We ran DFT (r2SCAN) on BeCdSi2P4 (I-4) and found that its volume per atom is 18.9 Å3/atom. We ran DFT (r2SCAN) on TaTi2SiC4 (P3m1) (-1.6% uniaxial strain along [0001]) and found that its volume per atom is 12.6 Å3/atom. When ScZr3Al2 (P-4m2) is calculated with DFT (r2SCAN), the volume per atom is 21.5 Å3/atom. When IrNiCu2 (Pmm2) is calculated with r2SCAN+rVV10, the volume per atom is 12.0 Å3/atom. When cubic Rb2SiF6 is calculated with WC, the volume per atom is 15.5 Å3/atom. We ran DFT (PBEsol) on HfV3N4 (Pmm2) and found that its volume per atom is 9.1 Å3/atom. When WAuSe4 (P2/m) is calculated with HSE03, the volume per atom is 23.8 Å3/atom. When MoPt2 (Immm) is calculated with PET-OMat-S (machine-learned potential), the volume per atom is 15.4 Å3/atom. Experimentally, it has a volume of 15.06 Å³/atom (diffraction).